{"compound": "Li₄RaAs₂", "space_group": "R3̄m, #166", "method": "HSE06", "calculated smallest valence-to-conduction band separation at the same k-point [eV]": 1.51, "calculated band gap with SOC [eV]": 1.11, "calculated minimum direct band gap with spin-orbit coupling [eV]": 1.41}
{"compound": "Sr₂CuCl₆", "space_group": "P2₁/c, #14", "method": "HSE06", "calculated smallest valence-to-conduction band separation at the same k-point [eV]": 2.89}
{"compound": "Ba2Ca2Sb2Se", "space_group": "I4/mmm", "method": "HSE06", "calculated smallest valence-to-conduction band separation at the same k-point [eV]": 1.09, "calculated band gap with SOC [eV]": 0.88, "calculated minimum direct band gap with spin-orbit coupling [eV]": 0.88}
{"compound": "RbMn2Br6", "space_group": "C2/m", "method": "r²SCAN+U+rVV10", "calculated smallest valence-to-conduction band separation at the same k-point [eV]": 0.34}
{"compound": "C₁₁H₉FN₂O₅", "space_group": "P1̄, #2", "method": "HSE06", "calculated smallest valence-to-conduction band separation at the same k-point [eV]": 4.11, "calculated band gap with SOC [eV]": 4.11}
{"compound": "SrCuUS4", "space_group": "P21/m", "method": "HSE06", "calculated smallest valence-to-conduction band separation at the same k-point [eV]": 0.63}
{"compound": "LaAtBr₂", "space_group": "P2₁/m, #11", "method": "r²SCAN+rVV10", "calculated smallest valence-to-conduction band separation at the same k-point [eV]": 2.67, "calculated band gap with SOC [eV]": 2.04, "calculated minimum direct band gap with spin-orbit coupling [eV]": 2.04}
{"compound": "BaYInO₄", "space_group": "P2₁/c, #14", "method": "HSE06", "calculated smallest valence-to-conduction band separation at the same k-point [eV]": 4.19, "calculated band gap with SOC [eV]": 4.20}
{"compound": "FrCr₃S₅", "space_group": "C2/m, #12", "method": "HSE06", "calculated smallest valence-to-conduction band separation at the same k-point [eV]": 2.10, "calculated band gap with SOC [eV]": 1.99}
{"compound": "CdCl2-type NiI₂", "space_group": "R3̄m, #166", "measured": "band gap 1.7 eV (charge-transfer gap); NiI2 (P-3m1): band gap 2.03 eV (film, 1 layer, 2 K, scanning tunnelling spectroscopy)", "method": "HSE06", "calculated smallest valence-to-conduction band separation at the same k-point [eV]": 2.54, "calculated band gap with SOC [eV]": 2.03}
{"compound": "Sr₂MnNbO₆", "space_group": "C2/c, #15", "method": "HSE06", "calculated smallest valence-to-conduction band separation at the same k-point [eV]": 2.72}
{"compound": "PmTm₃S₆", "space_group": "P2₁/m, #11", "method": "HSE06", "remark": "4f levels left out", "calculated smallest valence-to-conduction band separation at the same k-point [eV]": 1.81}
{"compound": "Ag(BF₄)₃", "space_group": "R3c, #161", "method": "HSE06", "calculated smallest valence-to-conduction band separation at the same k-point [eV]": 1.68}
{"compound": "BaSe", "space_group": "R3m, #160", "measured": "BaSe (NaCl structure, Fm-3m): smallest direct gap 3.66 eV (2 K, at X)", "method": "r²SCAN+rVV10", "calculated smallest valence-to-conduction band separation at the same k-point [eV]": 2.66}
{"compound": "C₁₈H₁₂F₄", "space_group": "P1̄, #2", "method": "HSE06", "calculated smallest valence-to-conduction band separation at the same k-point [eV]": 2.25, "calculated band gap with SOC [eV]": 2.16}
{"compound": "Rb₃Ba₂RuO₆", "space_group": "C2/m, #12", "method": "HSE06", "calculated smallest valence-to-conduction band separation at the same k-point [eV]": 2.92}
{"compound": "CsLiMoF₆", "space_group": "C2, #5", "method": "HSE06", "calculated smallest valence-to-conduction band separation at the same k-point [eV]": 2.47}
{"compound": "YbThSi₂O₇", "space_group": "C2, #5", "method": "HSE06", "calculated smallest valence-to-conduction band separation at the same k-point [eV]": 1.80, "calculated band gap with SOC [eV]": 1.20, "calculated minimum direct band gap with spin-orbit coupling [eV]": 1.22}
{"compound": "FeGa₂VO₆", "space_group": "C2/c, #15", "method": "HSE06", "calculated smallest valence-to-conduction band separation at the same k-point [eV]": 1.38}
{"compound": "Tl2NpCl6", "space_group": "P21/c", "method": "HSE06", "calculated smallest valence-to-conduction band separation at the same k-point [eV]": 3.40}
{"compound": "C₁₈H₁₂Cl₂N₂O", "space_group": "P1̄, #2", "method": "HSE06", "calculated smallest valence-to-conduction band separation at the same k-point [eV]": 3.15, "calculated band gap with SOC [eV]": 3.09}
{"compound": "Sr₂ZnO₃", "space_group": "C2/c, #15", "method": "HSE06", "calculated smallest valence-to-conduction band separation at the same k-point [eV]": 4.17, "calculated band gap with SOC [eV]": 4.17}
{"compound": "TmHI2", "space_group": "R3m", "method": "HSE06", "remark": "4f levels left out", "calculated smallest valence-to-conduction band separation at the same k-point [eV]": 3.99, "calculated band gap with SOC [eV]": 3.51, "calculated minimum direct band gap with spin-orbit coupling [eV]": 3.80}
{"compound": "CsBa₂PaS₅", "space_group": "Immm, #71", "method": "HSE06", "calculated smallest valence-to-conduction band separation at the same k-point [eV]": 2.65, "calculated band gap with SOC [eV]": 2.48, "calculated minimum direct band gap with spin-orbit coupling [eV]": 2.52}